DFT results

* Zn3Hg3S3TeSe2 (P31m): Stillinger-Weber (force field) shear modulus (Hill average) 27.61 GPa, Young's modulus (Hill average) 73.09 GPa, elastic constant C11 109.8 GPa, elastic constant C12 52.23 GPa, elastic constant C13 46.71 GPa, elastic constant C33 111.3 GPa
* NbTiN2 (P4/mmm): MACE-MPA-0 (machine-learned potential) shear modulus (Hill average) 111.1 GPa, Young's modulus (Hill average) 294.4 GPa, elastic constant C11 425.4 GPa, elastic constant C12 291.9 GPa, elastic constant C13 125.8 GPa, elastic constant C33 578.6 GPa
* CdTiCo6C2 (P4/mmm): MACE-MPA-0 (machine-learned potential) shear modulus (Hill average) 87.38 GPa, Young's modulus (Hill average) 229.7 GPa, elastic constant C11 359.9 GPa, elastic constant C12 125.8 GPa, elastic constant C13 127.8 GPa, elastic constant C33 372.6 GPa
* In6N5P (P3m1): GFN1-xTB (tight binding) shear modulus (Hill average) 23.89 GPa, Young's modulus (Hill average) 64.40 GPa, elastic constant C11 103.6 GPa, elastic constant C12 51.95 GPa, elastic constant C13 50.60 GPa, elastic constant C33 124.2 GPa
* Pd2NiSi6 (Immm): SevenNet-l3i5 (machine-learned potential) shear modulus (Hill average) 12.65 GPa, Young's modulus (Hill average) 36.85 GPa
* PtNi4Cu5 (P4/mmm): MACE-MPA-0 (machine-learned potential) shear modulus (Hill average) 44.43 GPa, Young's modulus (Hill average) 122.2 GPa, elastic constant C11 169.9 GPa, elastic constant C12 161.7 GPa, elastic constant C13 157.2 GPa, elastic constant C33 174.4 GPa
* B1 InN: r2SCAN shear modulus (Hill average) 109.3 GPa, Young's modulus (Hill average) 274.2 GPa, elastic constant C11 293.2 GPa, elastic constant C12 132.1 GPa, elastic constant C44 134.2 GPa
* PtNi2Cu4 (R3m): EAM (force field) shear modulus (Hill average) 54.81 GPa, Young's modulus (Hill average) 145.5 GPa, elastic constant C11 235.5 GPa, elastic constant C12 106.5 GPa, elastic constant C13 81.28 GPa, elastic constant C33 254.5 GPa
* Li4Au2GePb (R3m): PET-OMAD-S (machine-learned potential) shear modulus (Hill average) 20.98 GPa, Young's modulus (Hill average) 56.36 GPa, elastic constant C11 109.4 GPa, elastic constant C12 38.54 GPa, elastic constant C13 33.66 GPa, elastic constant C33 108.2 GPa
* Al4NPAs2 (R3m): PET-OMat-S (machine-learned potential) shear modulus (Hill average) 31.44 GPa, Young's modulus (Hill average) 83.61 GPa, elastic constant C11 113.4 GPa, elastic constant C12 71.27 GPa, elastic constant C13 47.08 GPa, elastic constant C33 184.1 GPa
* full-Heusler NbFe2Al: r2SCAN shear modulus (Hill average) 145.7 GPa, Young's modulus (Hill average) 360.4 GPa, elastic constant C11 420.1 GPa, elastic constant C12 131.8 GPa, elastic constant C44 146.8 GPa
* GaAlPSb (Pmm2): LDA shear modulus (Hill average) 38.83 GPa, Young's modulus (Hill average) 98.51 GPa, Poisson's ratio (Hill average) 0.269, Vickers hardness (empirical estimate) 5.863 GPa, longitudinal speed of sound in a polycrystal 5.309 km/s
* SnTi3Se8 (P-4): PET-MAD-S 1.6 (machine-learned potential) shear modulus (Hill average) 9.10 GPa, Young's modulus (Hill average) 22.22 GPa, elastic constant C11 22.99 GPa, elastic constant C12 1.98 GPa, elastic constant C13 12.59 GPa, elastic constant C33 26.70 GPa
* SrTaO3 (Pm-3m), same cell size and shape as BaTaO3: MACE-MPA-0 (machine-learned potential) shear modulus (Hill average) 58.49 GPa, Young's modulus (Hill average) 153.7 GPa, elastic constant C11 262.2 GPa, elastic constant C12 75.32 GPa, elastic constant C44 42.33 GPa, Poisson's ratio (Hill average) 0.314
* Cd6S3SeTe2 (P3m1): Stillinger-Weber (force field) shear modulus (Hill average) 28.67 GPa, Young's modulus (Hill average) 72.50 GPa, elastic constant C11 87.70 GPa, elastic constant C12 32.24 GPa, elastic constant C13 30.56 GPa, elastic constant C33 99.95 GPa
* ordered ZnS0.8Te0.2 (R3m): Stillinger-Weber (force field) shear modulus (Hill average) 34.93 GPa, Young's modulus (Hill average) 94.45 GPa, elastic constant C11 185.9 GPa, elastic constant C12 93.67 GPa, elastic constant C13 72.27 GPa, elastic constant C33 130.9 GPa
* Eu3PBi (P-6m2): PET-OMat-S (machine-learned potential) shear modulus (Hill average) 5.30 GPa, Young's modulus (Hill average) 14.93 GPa, elastic constant C11 34.61 GPa, elastic constant C12 32.51 GPa, elastic constant C13 13.48 GPa, elastic constant C33 57.42 GPa
* Ti4VCrC4 (C2/m): SevenNet-0 (machine-learned potential) shear modulus (Hill average) 63.90 GPa, Young's modulus (Hill average) 161.8 GPa, Poisson's ratio (Hill average) 0.266, longitudinal speed of sound in a polycrystal 6.324 km/s, transverse speed of sound in a polycrystal 3.568 km/s, elastic Debye temperature 526.1 K
* BaScAg2Sb4 (P4mm): PET-OMAD-S (machine-learned potential) shear modulus (Hill average) 22.30 GPa, Young's modulus (Hill average) 58.93 GPa, elastic constant C11 80.78 GPa, elastic constant C12 50.62 GPa, elastic constant C13 43.28 GPa, elastic constant C33 64.30 GPa
* In2GaAs3 (P3m1), same cell size and shape as In2GaP3: r2SCAN shear modulus (Hill average) 32.51 GPa, Young's modulus (Hill average) 87.67 GPa, elastic constant C11 145.4 GPa, elastic constant C12 71.70 GPa, elastic constant C13 67.14 GPa
* Sr2TiNbO6 (P4/mmm): MACE-MPA-0 (machine-learned potential) shear modulus (Hill average) 90.18 GPa, Young's modulus (Hill average) 230.5 GPa, elastic constant C11 331.1 GPa, elastic constant C12 92.77 GPa, elastic constant C13 97.54 GPa, elastic constant C33 318.8 GPa
* β-quartz SiO2: PBE shear modulus (Hill average) 29.62 GPa, Young's modulus (Hill average) 82.79 GPa, energy relative to the P3221 structure 2.22 meV/atom, Poisson's ratio (Hill average) 0.398, longitudinal speed of sound in a polycrystal 8.577 km/s; vs expt.: shear modulus = 41.5 GPa (beta quartz), Young's modulus = 99.1 GPa (beta quartz), Poisson's ratio = 0.194 (high quartz, high-temperature phase), longitudinal speed of sound = 6.964 km/s (β-quartz, single crystal, 1000 K, Hill average from single-crystal constants, resonance)
* Pb3CdSeTe3 (Pmmm): GFN1-xTB (tight binding) shear modulus (Hill average) 37.57 GPa, Young's modulus (Hill average) 97.48 GPa, Poisson's ratio (Hill average) 0.297, longitudinal speed of sound in a polycrystal 3.876 km/s, transverse speed of sound in a polycrystal 2.082 km/s, elastic Debye temperature 226.2 K
* rock-salt HfC: PET-MAD-S 1.6 (machine-learned potential) shear modulus (Hill average) 176.5 GPa, Young's modulus (Hill average) 417.7 GPa, elastic constant C11 494.1 GPa, elastic constant C12 82.85 GPa, elastic constant C44 159.3 GPa, Poisson's ratio (Hill average) 0.183; vs expt.: shear modulus = 179 GPa (ceramic, 298 K, self-bonded sintered compact), Young's modulus = 424 GPa (rock salt), C11 = 500 GPa, C12 = 114 GPa (B1 NaCl, 298 K), C44 = 180 GPa (B1 NaCl, 298 K), Poisson's ratio = 0.18 (298 K)